1. PdBaGe3 [I4mm], at 1 GPa: LDA average volume per atom 20.4 Å3/atom
2. Ga4V2Ag [I4/mmm]: PET-OMAD-S (machine-learned potential) average volume per atom 15.3 Å3/atom
3. half-Heusler SnRhTa: r²SCAN average volume per atom 19.5 Å3/atom
4. Cu3O [P-31m]: MACE-MPA-0 (machine-learned potential) average volume per atom 11.1 Å3/atom
5. GaAsSSe3 [P1]: GGA-PBEsol average volume per atom 25.2 Å3/atom
6. AuNiTi4 [P4/mmm]: r²SCAN average volume per atom 15.7 Å3/atom
7. AuAlOSe [Cmme]: MACE-MPA-0 (machine-learned potential) average volume per atom 16.3 Å3/atom
8. PtTe2 [P-3m1]: r²SCAN average volume per atom 26.1 Å3/atom; vs observed: volume 24.43 Å³/atom (diffraction)
9. Fe3MnB2 [Fmm2]: GGA-PBEsol average volume per atom 8.6 Å3/atom
10. RuZr2Si2 [Immm]: r²SCAN average volume per atom 16.7 Å3/atom
11. SnAu2Cu3 [C2/m]: r²SCAN average volume per atom 15.6 Å3/atom
12. Pd2MgO3 [Immm]: r²SCAN average volume per atom 10.7 Å3/atom